Relaxed structures from a DFT study of interstitial W in GaN (P63mc)

They can include metastable forms and reference structures, such as a clean host or a free molecule. Learned potentials proposed many of the starting structures, and made any amorphous part.

A periodic cell (Ga36N36W, charge +6), relaxed in r2SCAN with forces of up to 0.25 eV/Å left:
73
Lattice="9.5516 0 0 4.7758 8.2719 0 0 0 10.3689" pbc="T T T"
Ga 3.196 1.862 0.038
Ga 6.313 1.891 0.004
Ga 4.779 4.603 0.035
Ga 7.937 4.629 0.007
Ga 11.164 4.608 0.003
Ga 9.528 7.384 0.004
W 5.047 8.149 1.08
N 9.635 1.669 1.878
N 6.382 1.845 1.941
N 7.977 4.585 1.946
N 11.185 4.584 1.94
N 9.575 7.364 1.945
N 12.926 7.399 1.866
N 3.237 1.852 1.972
N 4.803 4.562 1.97
N 6.349 7.386 2.076
Ga 4.813 0.924 2.624
Ga 3.214 3.672 2.633
Ga 6.394 3.663 2.624
Ga 9.585 3.735 2.591
Ga 8.069 6.381 2.646
Ga 11.113 6.396 2.594
Ga 7.845 0.99 2.727
Ga 1.811 1.089 2.878
Ga 4.74 6.183 2.868
N 4.794 0.937 4.548
N 6.376 3.677 4.548
N 9.582 3.657 4.504
N 11.191 6.444 4.505
N 7.976 0.927 4.595
N 3.216 3.676 4.563
N 7.981 6.437 4.566
N 1.62 0.924 4.713
N 4.801 6.432 4.705
Ga 7.972 4.566 5.143
Ga 9.596 7.382 5.145
Ga 6.354 1.863 5.221
Ga 9.544 1.872 5.224
Ga 11.179 4.594 5.157
Ga 12.721 7.368 5.225
Ga 3.263 1.875 5.264
Ga 4.8 4.537 5.26
Ga 6.426 7.335 5.253
N 7.957 4.555 7.072
N 11.165 4.599 7.098
N 9.593 7.391 7.074
N 3.2 1.86 7.2
N 6.346 1.862 7.16
N 9.526 1.871 7.18
N 4.777 4.59 7.199
N 12.709 7.382 7.179
N 6.394 7.348 7.315
Ga 1.585 1.019 7.644
Ga 8.142 6.339 7.631
Ga 7.918 0.958 7.729
Ga 9.566 3.741 7.703
Ga 4.695 6.409 7.653
Ga 11.11 6.414 7.707
Ga 4.783 0.921 7.796
Ga 3.178 3.694 7.812
Ga 6.38 3.686 7.794
Ga 6.531 7.272 9.404
N 8.088 6.375 9.617
N 4.748 0.93 9.747
N 7.942 0.954 9.743
N 6.364 3.724 9.745
N 9.554 3.812 9.672
N 11.056 6.403 9.675
N 3.184 3.695 9.759
N 1.479 0.859 9.884
N 4.787 6.588 9.881
Ga 9.462 2.054 10.056
Ga 12.529 7.359 10.082

A periodic cell (Ga36N36W, charge +2), relaxed in DD-RSH-CAM with forces of up to 0.14 eV/Å left:
73
Lattice="9.5516 0 0 4.7758 8.2719 0 0 0 10.3689" pbc="T T T"
Ga 6.318 1.878 0.013
Ga 9.514 1.865 0.032
Ga 7.901 4.621 0.013
N 12.85 7.465 1.747
N 11.099 4.448 1.75
N 9.496 7.375 1.841
N 3.167 1.805 1.946
W 11.216 6.402 1.874
N 6.387 7.38 1.942
N 6.33 1.846 1.968
N 9.521 1.856 1.98
N 4.742 4.609 1.951
N 7.926 4.614 1.969
Ga 3.162 3.616 2.493
Ga 4.819 6.475 2.489
Ga 1.559 0.937 2.584
Ga 4.755 0.917 2.594
Ga 7.931 0.952 2.591
Ga 6.336 3.689 2.585
Ga 9.508 3.687 2.59
Ga 7.949 6.443 2.591
Ga 12.249 5.801 3.93
N 4.728 0.939 4.54
N 1.537 0.953 4.532
N 6.316 3.707 4.534
N 3.077 3.81 4.529
N 4.61 6.462 4.523
N 7.919 6.467 4.536
N 7.905 0.971 4.553
N 9.486 3.706 4.553
Ga 3.131 1.85 5.168
Ga 6.306 1.881 5.186
Ga 9.501 1.872 5.176
Ga 4.782 4.593 5.232
Ga 7.894 4.63 5.184
Ga 6.332 7.395 5.167
Ga 9.487 7.391 5.249
N 11.158 6.429 5.33
Ga 10.943 4.457 5.494
Ga 12.754 7.604 5.494
N 3.128 1.866 7.101
N 6.312 1.874 7.128
N 9.502 1.864 7.115
N 4.725 4.62 7.142
N 7.895 4.618 7.125
N 6.312 7.381 7.098
N 9.437 7.412 7.199
N 11.071 4.524 7.363
N 12.758 7.448 7.363
Ga 11.077 6.47 7.642
Ga 1.536 0.948 7.761
Ga 4.719 0.968 7.768
Ga 7.912 1.042 7.83
Ga 3.179 3.656 7.804
Ga 6.318 3.701 7.79
Ga 9.421 3.655 7.831
Ga 4.789 6.441 7.8
Ga 7.884 6.451 7.767
N 1.545 0.949 9.721
N 4.738 0.98 9.708
N 7.917 1.019 9.739
N 3.188 3.668 9.726
N 6.326 3.702 9.736
N 9.45 3.673 9.739
N 4.789 6.435 9.723
N 7.89 6.437 9.706
N 11.095 6.47 9.712
Ga 11.093 4.543 10.141
Ga 12.763 7.43 10.131
Ga 9.447 7.413 10.215
Ga 3.145 1.843 10.358
Ga 4.747 4.613 10.359
Ga 6.346 7.387 10.353
